Calculated properties

Compound	Space group	Case	Method	Calculated E_g^dir [eV]	expt.
HfZnN2	P3m1	-	HSE06	3.626	-
ScHAt2	P6_3/mmc	-	DSH	3.375	-
Mg3Zn2O5	Immm	at 2 GPa	HSE06	4.931	-
SnZrBa2O6	Fm-3m	at p = 4 GPa	r²SCAN	5.106	BaZr0.5Sn0.5O3 (alloy, Pm-3m) at ambient pressure: band gap = 4.2 eV (UV-vis diffuse reflectance at room temperature)